DFT results

| formula | symmetry | method | volume [Å³ per atom] | lab value |
|---|---|---|---|---|
| C5H18CeClO10 | #2 | r2SCAN+rVV10 | 8.9 | volume 9.37 Å³/atom (100 K, diffraction) |
| C28H28CoN2O12 | #2 | r2SCAN+rVV10 | 8.5 | - |